crystal, symmetry, case, functional, result, lab value
CsGdO2, "P6_3/mmc, hexagonal", -, DFT (PBEsol), lattice parameter a 3.560 angstrom; lattice parameter c 13.52 angstrom; density 7.210 g/cm^3; average nearest-neighbor distance 2.522 angstrom; smallest first-neighbour distance of gadolinium 2.347 angstrom; d_max from Gd to its first coordination shell 2.347 angstrom, -
anti-rutile Ti2N, -, -, DFT (r2SCAN), lattice parameter a 4.943 angstrom; lattice parameter c 3.027 angstrom; density 4.927 g/cm^3; average nearest-neighbor distance 2.075 angstrom; smallest first-neighbour distance of titanium 2.075 angstrom; d_max from Ti to its first coordination shell 2.076 angstrom, "a = 4.94, c = 3.03 Å (ε, tetragonal), density = 4.91 g/cm³ (X-ray density)"
C14H12O8S4, "P-1, triclinic", -, HSE06+D3, lattice parameter a 6.842 angstrom; length of lattice vector b 7.992 angstrom; lattice parameter c 8.450 angstrom; density 1.657 g/cm^3; average nearest-neighbor distance 1.247 angstrom; smallest first-neighbour distance of carbon 1.086 angstrom, "a = 6.867, b = 7.878, c = 8.434 Å (single crystal, 100 K, single-crystal X-ray diffraction, on the paper's own axes)"
Re3Fe2Ni2, "Imm2, orthorhombic", at 15 GPa, DFT (PBEsol), lattice parameter a 2.543 angstrom; length of lattice vector b 3.650 angstrom; lattice parameter c 17.71 angstrom; density 15.91 g/cm^3; average nearest-neighbor distance 2.434 angstrom; average of the 12 shortest interatomic distances from the Re site 2.577 angstrom, -
C8H6N2S6, "P2_1/c, monoclinic", at 1 GPa, HSE06+D3, lattice parameter a 3.986 angstrom; length of lattice vector b 9.829 angstrom; lattice parameter c 14.68 angstrom; density 1.871 g/cm^3; average nearest-neighbor distance 1.346 angstrom; smallest first-neighbour distance of carbon 1.085 angstrom, "C8H6N2S6 (P21/c): a = 4.046, b = 9.986, c = 14.858 Å (single crystal, 150 K, single-crystal X-ray diffraction, on the paper's own axes)"
C3H9ClSi, "P2_1/m, monoclinic", -, HSE06+D3, lattice parameter a 6.265 angstrom; length of lattice vector b 7.626 angstrom; lattice parameter c 6.556 angstrom; density 1.152 g/cm^3; average nearest-neighbor distance 1.218 angstrom; β angle of the conventional unit cell 91.42 deg, "a = 6.292, b = 7.735, c = 6.745 Å (single crystal, 157 K, single-crystal X-ray diffraction, on the paper's own axes)"
C2H7NS, "Cc, monoclinic", at 1.5 GPa, HSE06+D3, lattice parameter a 5.085 angstrom; density 1.333 g/cm^3; average nearest-neighbor distance 1.140 angstrom; smallest first-neighbour distance of carbon 1.090 angstrom; d_max from C to its first coordination shell 1.092 angstrom; relative volume change -6.923 %, "C2H7NS (Cc): a = 5.187, b = 9.311, c = 8.847 Å (193 K, X-ray diffraction, on the paper's own axes)"
Ba2Pd3As3, "Immm, orthorhombic", -, DFT (r2SCAN), lattice parameter a 4.461 angstrom; length of lattice vector b 4.517 angstrom; lattice parameter c 36.21 angstrom; density 7.453 g/cm^3; average nearest-neighbor distance 2.762 angstrom, -
delafossite PtCoO2, -, under uniaxial strain of -1.5% in the [0001] direction, DFT (r2SCAN), lattice parameter a 2.838 angstrom; lattice parameter c 17.56 angstrom; density 11.63 g/cm^3; average nearest-neighbor distance 1.914 angstrom; smallest first-neighbour distance of oxygen 1.893 angstrom; d_max from O to its first coordination shell 1.980 angstrom, "unstrained PtCoO2 (delafossite, R-3m): a = 2.823, c = 17.808 Å (hexagonal setting, powder XRD)"
KNp2Te6, "Immm, orthorhombic", -, DFT (PBEsol), lattice parameter a 4.205 angstrom; length of lattice vector b 6.004 angstrom; lattice parameter c 23.02 angstrom; density 7.307 g/cm^3; average nearest-neighbor distance 3.072 angstrom; smallest first-neighbour distance of neptunium 3.054 angstrom, -
Pb4Sn3S6Se, Cm, at 2 GPa, DFT (PBEsol), lattice parameter a 13.61 angstrom; length of lattice vector b 4.101 angstrom; lattice parameter c 12.30 angstrom; density 7.080 g/cm^3; average nearest-neighbor distance 2.863 angstrom; smallest first-neighbour distance of tin 2.791 angstrom, -
CaAuIn, "Pnma, orthorhombic", at 1 GPa, DFT (r2SCAN), lattice parameter a 7.342 angstrom; length of lattice vector b 4.605 angstrom; lattice parameter c 8.380 angstrom; density 8.251 g/cm^3; average nearest-neighbor distance 2.895 angstrom; smallest first-neighbour distance of indium 2.782 angstrom, "CaAuIn (Pnma): a = 7.382, b = 4.594, c = 8.394 Å (diffraction, on the paper's own axes)"
MgC2, "P4_2/mnm, tetragonal", -, hybrid DFT (HSE06), lattice parameter a 3.926 angstrom; lattice parameter c 4.943 angstrom; density 2.107 g/cm^3; average nearest-neighbor distance 1.547 angstrom; smallest first-neighbour distance of carbon 1.244 angstrom; d_max from C to its first coordination shell 1.244 angstrom, "a = 3.92, c = 5.02 Å (tetragonal), density = 2.07 g/cm³ (tetragonal)"
C16Co3CrNO14, "P2_1/m, monoclinic", at 4 GPa, r2SCAN+rVV10, lattice parameter a 8.145 angstrom; length of lattice vector b 9.821 angstrom; lattice parameter c 10.91 angstrom; density 2.507 g/cm^3; average nearest-neighbor distance 1.221 angstrom; smallest first-neighbour distance of cobalt 1.739 angstrom, -
AgCu, P4/mmm, -0.75% uniaxial strain along [110], DFT (r2SCAN), lattice parameter a 2.769 angstrom; lattice parameter c 3.763 angstrom; density 9.869 g/cm^3; average nearest-neighbor distance 2.707 angstrom; smallest first-neighbour distance of silver 2.707 angstrom; d_max from Ag to its first coordination shell 2.769 angstrom, unstrained AgCu (amorphous): density = 9.75 g/cm³ (metallic glass)
Lu2AlSi2, Immm, -, DFT (r2SCAN), lattice parameter a 3.997 angstrom; length of lattice vector b 5.622 angstrom; lattice parameter c 8.396 angstrom; density 7.623 g/cm^3; average nearest-neighbor distance 2.632 angstrom, "a = 4.001, b = 5.662, c = 8.416 Å (diffraction, on the paper's own axes)"